Within DFT (LDA), the In_Sc defect in Sc₂AgGeN₄ (P-6m2, no. 187) (on 1 of 8 sublattice sites) (remark: doubtful: it includes the strain energy of another functional's geometry) is found to have a substitution energy of 4.43 eV. GeSb₂Se₄ (R3m, no. 160) was studied in rev-vdW-DF2, where its formation energy per atom equals -0.25 eV atom⁻¹. A (11-20) slab of MgInAlO₄ (R3m, no. 160) (6.6 Å thin film) was studied in DFT (PBEsol), where its E_surf equals 1.28 J m⁻². Ru₉Hg₃B₂C (P-3m1, no. 164) was studied in MS2, where its DOS near EF (about ±0.4 eV) equals 0.711 states/eV per atom, its spin polarisation of the electronic states near the Fermi level equals -1.96 % and its largest on-site spin moment equals 0.600 μB. α-MoSi2 (I4/mmm) was studied in DFT (PBEsol), where its formation energy per atom equals -0.60 eV atom⁻¹. When it is measured, the formation enthalpy is -31.48 kcal/mol (298 K). Within HSEsol, the (11-20) surface of SnPbSTe (R3m) (11.0 Å film) is found to have a computed Eg^dir of 1.024 eV. A (010) slab of Ge₅Si (Imm2, no. 44) (18.2 Å thick hydrogen-passivated film) was studied in DFT (PBE), where its ionization potential equals 4.37 eV. Within DFT (PBE), a (0001) slab of In₂O₃ (P3₁21, no. 152) (4.9 Å thin film) is found to have an ionization potential of 6.69 eV. Experimentally, In2O3 (Ia-3) has an ionisation energy of 8.15 eV. Ag substituting for Cd in CdHgBr4 (P-4m2) (under +2% of biaxial strain in the (001) plane, 1 in 4) was studied in hybrid DFT (HSE06), where its computed max. energy gap near EF equals 1.975 eV, its computed energy separation between the highest filled and lowest empty states equals 0.369 eV, its total spin magnetic moment of the cell equals 1 μB and its largest on-site spin moment equals 0.195 μB. Within MACE-MPA-0 (machine-learned potential), a neutral Ge vacancy (site 1 of 2) in hexagonal FeGe (P6/mmm) (36-atom cell, Ge-rich) is found to have an energy of formation of 2.41 eV. Within PET-OMat-S (machine-learned potential), a (110) slab of D03 TaW₃ (9.0 Å thin film) is found to have an E_surf of 3.06 J m⁻². The Va_W× defect in HfZrW₄ (F-43m, no. 216) (supercell of 24 atoms) was studied in DFT (r2SCAN), where its DOS near EF (about ±0.4 eV) equals 0.684 states/eV per atom. Within hybrid DFT (HSE06), Sb substituting for Se in a sheet of In2SeS (11.1% Sb) (remark: doubtful: the k-mesh, or the interpolation on it, may be too coarse) is found to have an ionization potential of 5.77 eV. The Zr_Hf defect in HfTiN (Cmmm, no. 65) (on 1 of 8 sublattice sites) was studied in DFT (PBEsol), where its DOS near EF (about ±0.4 eV) equals 0.482 states/eV per atom. P substituting for Si (next to 3 Pb and 1 Si) in PbSi3 (R3m) (1 in 21) was studied in revTPSS (remark: doubtful), where its DOS near EF (about ±0.4 eV) equals 0.185 states/eV per atom. Within HSEsol, the (101) surface of Sc2BiO4Br (P4/mmm) (10.8 Å film) is found to have an ionization potential of 6.30 eV. A (10-10) slab of TiTaC₂ (R-3m, no. 166) (5.4 Å thin film) was studied in DFT (PBE), where its DOS near EF (about ±0.2 eV) equals 0.626 states/eV per atom. Within rev-vdW-DF2, a freestanding sheet of 2H-MoTe₂ (number of layers: 2) is found to have a computed Eg^dir of 1.082 eV. In the lab, MoTe2 (P63/mmc) shows a smallest direct gap of 1.06 eV (roughly, as the A exciton's energy, at an unstated temperature, by spectroscopic ellipsometry, on exfoliated multilayer flakes). The Cu_Ir defect in Ru₅Ir (R32, no. 155) (on 1 of 4 sublattice sites) was studied in DFT (LDA), where its DOS near EF (about ±0.4 eV) equals 0.881 states/eV per atom. alpha-CsHF₂ (I4/mcm, no. 140) was studied in PBEsol0, where its computed max. energy gap near EF equals 9.330 eV and its computed energy separation between the highest filled and lowest empty states equals 9.330 eV. A thin film exposing the (110) face of AlN (≈11 Å thick, Al → In substitution at the outermost Al sites) was studied in DFT (PBEsol), where its ionization potential equals 4.60 eV. Within HSE06@PBE, a thin film exposing the (110) face of InP (≈10 Å thick, P → As substitution at the outermost P sites) is found to have a computed Eg^dir of 1.638 eV. The N_O defect (site 2 of 4) in Ca₂GeO₄ (P2₁/c, no. 14) (on 1 of 16 sublattice sites) was studied in hybrid DFT (HSE06) (remark: doubtful), where its computed max. energy gap near EF equals 2.593 eV. A (010) slab of TiW (Cmmm, no. 65) (6.8 Å thin film) was studied in r²SCAN+rVV10, where its work function equals 4.90 eV. A freestanding sheet of BN (P-6m2, no. 187) (number of layers: 2) was studied in r²SCAN+rVV10 (remark: doubtful), where its ionization potential equals 6.09 eV. Within rev-vdW-DF2, a freestanding sheet of Pb₃CSe (P3m1, no. 156) (1-layer-thick film) is found to have a DOS near EF (about ±0.2 eV) of 0.451 states/eV per atom. α-LiBi was studied in DFT (r2SCAN), where its bulk modulus equals 38 GPa. Within HSE06@PBE, a sheet of Ge4S2SeTe (Pm) (2 layers) (remark: doubtful) is found to have an ionization potential of 4.10 eV. Al4PAs3 (Amm2) was studied in DFT (r2SCAN), where its unit cell dimension a equals 3.981 angstrom, its lattice constant b equals 7.959 angstrom and its lattice constant c equals 11.25 angstrom. Within DFT (LDA), a (11-20) slab of GaAl₄P₅ (R3m, no. 160) (7.7 Å thin film) is found to have a computed energy gap of 1.23 eV. A freestanding sheet of 1T-SnS₂ (number of layers: 5) was studied in PBE+D3(BJ), where its conduction-band effective mass equals 0.38 m_e. The Sc_Mo defect in MoTaTe₄ (P-6m2, no. 187) (on 1 of 4 sublattice sites) was studied in r²SCAN+rVV10 (remark: doubtful: the cells may differ in a second way, such as a distortion that only some of them made, so their differences needn't come from the stated change), where its DOS near EF (about ±0.4 eV) equals 0.654 states/eV per atom.